Simulation summary

orthorhombic CaV₂O₄ in Fddd by r2SCAN+U → volume 12 Å³/atom; vs lab value: CaV2O4 (Pnma): volume 10.54 Å³/atom (diffraction)
trigonal SrCaMgP₂ in P3m1 by r2SCAN → net magnetic moment 0.0 μB/atom
rhombohedral BaCO₃ in R3̄c by r2SCAN → density 3.84 g/cm³, cohesive energy 6.01 eV/atom; vs lab value: BaCO3 (Pnma): density 4.29 g/cm³ (293 K)
rhombohedral ThUC₂ in R3̄m, (101̄4) facet by r2SCAN → surface energy 1.1 J/m2
rhombohedral TiVH₄ in R3̄m by r2SCAN → shear modulus 59 GPa, Young's modulus 153 GPa
cubic BaSnO3 in Pm-3m by G₀W₀@r2SCAN → theoretical excess of the least direct gap over the band gap by G0W0, before the exciton 0.46 eV
tetragonal Cd₄Te₂SeS in I4̄2m by derived from DFT (r2SCAN) → band gap of the r2SCAN run from which G0W0 starts 0.94 eV
orthorhombic ZrSbSe in Immm by the RPA on formation and cohesion (on r2SCAN's orbitals) (remark: from hcp Zr) → formation energy by the RPA -1.075 eV per atom
HgCd4S5 in R3m by AMSET (on r2SCAN's bands) → mobility of electrons in the cell 266.7 cm²/(V s), mobility of holes in the cell 10.1 cm²/(V s)
trigonal AlIr₂O₆ in P321 by r2SCAN → formation energy -1.5 eV/atom
spinel Fe₂GeO₄ by HSE06 → theoretical least direct gap 2.18 eV, density 5.53 g/cm³, energy above competing phases -26 meV/atom; vs lab value: optical gap 2.3 eV (spinel, single crystal, approximate, optical absorption edge), density 5.51 g/cm³ (brunogeierite, calculated from X-ray cell)
Ti2ZnN in Cmcm, (010) surface by r2SCAN → work function 4.7 eV